DFT results

| Formula | Space group | System | Method | Cell volume per atom [Å^3/atom] | experimental value |
|---|---|---|---|---|---|
| KZnSO4F | C2/c | - | SevenNet-l3i5 (machine-learned potential) | 14 | - |
| KAgF2 | P63/mmc | +3% biaxial strain in the (11-20) plane | PET-OMat-S (machine-learned potential) | 18 | - |
| BaAuZnIn | #160 | - | r²SCAN | 28 | - |
| L21 TiCo2Al | - | +2% uniaxial deformation along [110] | SevenNet-l3i5 (machine-learned potential) | 12 | - |
| ScSb3STe5 | #6 | - | rVV10 | 32 | - |
| SrAlInSnO6 | #146 | - | GGA-PBEsol | 12 | - |
| CdZn3Se2Te2 | R3m | +0.75% uniaxial strain along [11-20] | WC | 27 | - |
| CdO | #136 | - | GGA-PBEsol | 17 | CdO (Fm-3m): volume = 12.94 Å³/atom (diffraction) |
| LaScGe2O7 | #5 | - | GGA-PBEsol | 14 | - |
| AgCuIn2S2Te2 | #5 | - | GGA-PBEsol | 26 | - |
| SrHgSn | #186 | -2% uniaxial deformation along [0001] | BEEF-vdW | 31 | - |
| InPSSe3 | #1 | - | r²SCAN | 28 | - |